Task: estimate the SCAN result for Pb2TiSiO6 [P4/mmm].
Answer: calculated direct band gap 1.362 eV

Q: What does r²SCAN give for BiTl2Ag3O6 [C2/m]?
A: The calculated direct band gap is 1.702 eV.

Task: estimate the DD-r2SCANH+SOC result for LuLaO3 [P-6m2].
Answer: calculated direct band gap 4.803 eV
In the lab, LuLaO3 (perovskite, Pnma) shows an optical gap of 5.6 eV.

Task: estimate the LAK result for CsLuCdBr6 [P312].
Answer: calculated direct band gap 4.146 eV

Q: What does DD-r2SCANH give for SnMg2O4 [Pbam] (lattice parameters set to Cd2SnO4 values)?
A: The calculated direct band gap is 5.143 eV.

Task: estimate the rVV10 result for Bi3SbSe2Te4 [R3m] (+0.75% uniaxial strain parallel to [1-100]).
Answer: calculated direct band gap 0.247 eV

Task: estimate the HSE result for SnSc2SiO7 [Cm].
Answer: calculated direct band gap 5.977 eV

Q: What does HSE give for AlScO3 [P21/m] (biaxially strained by -3% in the (100) plane)?
A: The calculated direct band gap is 6.840 eV.

Q: What does HSE give for LuAgSSe [R-3m] (+1.5% biaxial strain in the (11-20) plane)?
A: The calculated direct band gap is 2.304 eV.

Q: What does LDA give for ordered Ga0.75Al0.25N [P-43m] ((001) plane strained biaxially by +2.4%, remaining dimensions unchanged)?
A: The calculated direct band gap is 2.059 eV.
When Ga0.75Al0.25N (alloy, P63mc) is measured, the band gap is 3.95 eV (film, 106 nm, 300 K, spectroscopic ellipsometry).

Task: estimate the B1WC result for Ba3O2Te [P-3m1].
Answer: calculated direct band gap 1.998 eV

Task: estimate the HSE result for NaCdTeI [R3m].
Answer: calculated direct band gap 2.177 eV

Task: estimate the GGA-PBEsol result for BiLuO4 [C2/c].
Answer: calculated direct band gap 0.591 eV

Task: estimate the HSE result for SnNaH [Ama2] (remark: doubtful).
Answer: calculated direct band gap 0.245 eV

Task: estimate the LDA result for SrGeP2O8 [C2/m] (under uniaxial strain of +1% in the [010] direction, other dimensions fixed).
Answer: calculated direct band gap 4.208 eV

Q: What does vdW-DF3-opt2 give for H4SnN2F2 [C2/m]?
A: The calculated direct band gap is 3.221 eV.